Computed values

## K2CaC2O6 (R-3m)
r²SCAN results
lattice constant a: 5.394 Å
lattice constant c: 17.98 Å
measured: a = 5.38, c = 18.12 Å (X-ray diffraction)

## rhombohedral ordered Mg0.5Zn0.5O (R3m), Ga atom occupying a Zn lattice site, under +3% of biaxial strain in the (0001) plane ({111} on the underlying cubic axes), 1 in 7
GGA-PBE results
lattice constant a: 3.369 Å
lattice constant c: 15.66 Å
mean distance from the doped site to its 4 nearest neighbours: 1.929 Å
change in volume per atom: 0.472 %

## trigonal Pt-Ni-Cu-Al compound PtNi2CuAl6 (P3m1), Sn atom occupying an Al lattice site (next to 6 Ni), 1 in 18
r²SCAN results
lattice constant a: 4.135 Å
lattice constant c: 9.932 Å
mean distance from the doped site to its 6 nearest neighbours: 2.544 Å
change in volume per atom: 1.692 %

## rhombohedral cadmium indium aluminum oxide (CdInAlO4) (R3m), Ge atom occupying an Al lattice site, 1 in 4
GGA-PBEsol results
lattice constant a: 3.336 Å
lattice constant c: 27.16 Å
mean distance from the doped site to its 5 nearest neighbours: 1.882 Å
change in volume per atom: 1.548 %

## Sb4Se3Te3 (Pm)
PBE+D3(BJ) results
lattice constant a: 11.66 Å
lattice constant b: 4.113 Å
lattice constant c: 12.30 Å
density: 6.233 g/cm³
mean distance to the nearest neighbour: 2.771 Å
β of the conventional cell: 90.08 °

## L10 PdPt, under -0.5% of biaxial strain in the (001) plane
GGA-PBEsol results
lattice constant a: 2.738 Å
lattice constant c: 3.917 Å

## PtCu3 (Pm-3m)
GGA-PBE results
lattice constant a: 3.723 Å
density: 12.42 g/cm³
mean distance to the nearest neighbour: 2.632 Å
shortest distance between two atoms: 2.632 Å
measured: a = 3.68 Å (cP4)

## Sn4As3 (R-3m)
GGA-PBE results
lattice constant a: 4.149 Å
lattice constant c: 36.80 Å
measured: a = 4.087, c = 36.045 Å (X-ray diffraction)

## monazite-type CrSrO4, Y atom occupying a Sr lattice site, 1 in 4
GGA-PBEsol results
lattice constant a: 6.652 Å
lattice constant b: 7.236 Å
lattice constant c: 8.444 Å
mean distance from the doped site to its 9 nearest neighbours: 2.478 Å
change in volume per atom: -4.077 %

## FeSe (P63/mmc), As substituting for Se, 12.5% As
GGA-PBEsol results
lattice constant a: 3.695 Å
lattice constant c: 4.869 Å
mean distance from the doped site to its 6 nearest neighbours: 2.441 Å
change in volume per atom: -1.646 %

## HfO2 (Pbca)
GGA-PBE results
lattice constant a: 5.553 Å
lattice constant b: 9.875 Å
lattice constant c: 5.773 Å
measured: a = 5.06, b = 10.017, c = 5.228 Å (diffraction, on the paper's own axes)

## hexagonal Al2CO (P-6m2), P atom occupying a C lattice site, 1 in 8
r²SCAN results
lattice constant a: 3.566 Å
lattice constant c: 4.120 Å
mean distance from the doped site to its 5 nearest neighbours: 2.325 Å
change in volume per atom: 9.733 %

## trigonal ordered Sn0.25Ge0.75 (P3m1)
r²SCAN results
lattice constant a: 4.170 Å
lattice constant c: 20.60 Å

## orthorhombic Co-Cu compound CoCu3 (Cmcm), Au atom occupying a Cu lattice site (next to 2 Co and 10 Cu), 16.7% Au
GGA-PBEsol results
lattice constant a: 7.477 Å
lattice constant b: 7.256 Å
lattice constant c: 3.515 Å
mean distance from the doped site to its 12 nearest neighbours: 2.613 Å
change in volume per atom: 7.151 %

## orthorhombic bismuth indium oxide (BiInO3) (Pnma)
GGA-PBE results
lattice constant a: 6.090 Å
lattice constant b: 8.202 Å
lattice constant c: 5.666 Å
density: 8.726 g/cm³
mean distance to the nearest neighbour: 2.207 Å
shortest distance between two atoms: 2.205 Å
measured: a = 5.955, b = 8.386, c = 5.602 Å (diffraction, on the paper's own axes)

## AlBP2 (P-4m2)
GGA-PBEsol results
lattice constant a: 3.470 Å
lattice constant c: 5.218 Å
density: 2.637 g/cm³
mean distance to the nearest neighbour: 2.110 Å
mean distance from P to its 4 nearest neighbours: 2.178 Å

## cubic SrSnO3 (Pm-3m)
GGA-PBE results
lattice constant a: 4.112 Å
density: 6.074 g/cm³
mean distance to the nearest neighbour: 2.226 Å
mean distance from Sn to its 6 nearest neighbours: 2.056 Å
measured: SrSnO3 (orthorhombic, Pnma): density = 6.56 g/cm³ (powder, X-ray density)

## FeIn2S4 (I41/amd), Se substituting for S, 1 in 16
GGA-PBEsol results
lattice constant a: 7.447 Å
lattice constant c: 10.54 Å
mean distance from the doped site to its nearest neighbour: 2.386 Å
change in volume per atom: 0.959 %

## rhombohedral ZrHfCN (R3m)
GGA-PBE results
lattice constant a: 3.272 Å
lattice constant c: 16.05 Å
density: 9.899 g/cm³
mean distance to the nearest neighbour: 2.303 Å
shortest distance between two atoms: 2.292 Å

## orthorhombic ordered Zr0.5Ti0.5O2 (Pmn2_1)
GGA-PBEsol results
lattice constant a: 3.896 Å
lattice constant b: 6.241 Å
lattice constant c: 9.274 Å
density: 2.991 g/cm³
mean distance to the nearest neighbour: 1.885 Å
shortest distance between two atoms: 1.792 Å
measured: Zr0.5Ti0.5O2 (orthorhombic, Pbcn): density = 5.15 g/cm³ (theoretical density from unit cell)

## hexagonal LiZnSb (P63mc)
GGA-PBEsol results
lattice constant a: 4.398 Å
lattice constant c: 7.099 Å
measured: a = 4.431, c = 7.157 Å (GaGeLi type, diffractometer)

## trigonal niobium carbide (Nb2C) (P-3m1), N atom occupying a C lattice site, 11.1% N
GGA-PBEsol results
lattice constant a: 3.107 Å
lattice constant c: 4.935 Å
mean distance from the doped site to its 6 nearest neighbours: 2.170 Å
change in volume per atom: -0.293 %

## ordered InSe0.75S0.25, Cd atom occupying an In lattice site (site 4 of 4) in a sheet, 25% Cd
GGA-PBEsol results
lattice constant a: 4.056 Å
lattice constant b: 6.999 Å
height between the outermost atoms: 5.218 Å
mean distance from the doped site to its 4 nearest neighbours: 2.630 Å
change in area per atom: 5.270 %

## orthorhombic silver copper sulfide (AgCuS) (Cmcm)
GGA-PBE results
lattice constant a: 3.985 Å
lattice constant b: 6.861 Å
lattice constant c: 8.470 Å
density: 5.836 g/cm³
mean distance to the nearest neighbour: 2.336 Å
shortest distance between two atoms: 2.283 Å
measured: a = 4.06, b = 6.66, c = 7.99 Å (diffraction, on the paper's own axes), density = 6.26 g/cm³ (stromeyerite, from X-ray cell)

## monoclinic Ge3Sb2Se3Te3 (Cm)
r²SCAN results
lattice constant a: 13.11 Å
lattice constant b: 5.940 Å
lattice constant c: 8.841 Å
density: 5.600 g/cm³
mean distance to the nearest neighbour: 2.677 Å
β of the conventional cell: 111.4 °

## rhombohedral TaLi2SbO6 (R3)
r²SCAN results
lattice constant a: 5.127 Å
lattice constant c: 13.68 Å

## rock-salt BaO (Fm-3m), Ca substituting for Ba, 1 in 16
GGA-PBE results
lattice constant a: 5.532 Å
mean distance from the doped site to its 6 nearest neighbours: 2.608 Å
change in volume per atom: -2.150 %

## trigonal ordered Ga0.5Al0.5N (P3m1), C atom occupying a N lattice site (site 5 of 8), 12.5% C
r²SCAN results
lattice constant a: 3.142 Å
lattice constant c: 20.67 Å
mean distance from the doped site to its 4 nearest neighbours: 2.003 Å
change in volume per atom: 1.258 %

## TiVO4 (P-421m)
GGA-PBEsol results
lattice constant a: 4.562 Å
lattice constant c: 5.771 Å
density: 4.503 g/cm³
mean distance to the nearest neighbour: 1.898 Å
shortest distance between two atoms: 1.873 Å

## hexagonal barium silver arsenide (BaAgAs) (P6_3/mmc)
GGA-PBE results
lattice constant a: 4.662 Å
lattice constant c: 9.084 Å
measured: a = 4.613 Å (X-ray diffraction)

## rhombohedral WSiC2 (R3m), Ga atom occupying a Si lattice site, 1 in 7
r²SCAN results
lattice constant a: 3.136 Å
lattice constant c: 16.62 Å
mean distance from the doped site to its 4 nearest neighbours: 2.063 Å
change in volume per atom: 1.538 %

## trigonal ordered Hf0.5Zr0.5N (P-3m1), Sc atom occupying a Zr lattice site, 1 in 8
DFT-LDA results
lattice constant a: 3.119 Å
lattice constant c: 10.75 Å
mean distance from the doped site to its 6 nearest neighbours: 2.257 Å
change in volume per atom: -0.373 %